* orthorhombic Rh<sub>2</sub>S<sub>3</sub> [Pbcn]: DFT-PBE volume 15.9 Å^3/atom [expt.: volume = 15.54 Å³/atom (diffraction)]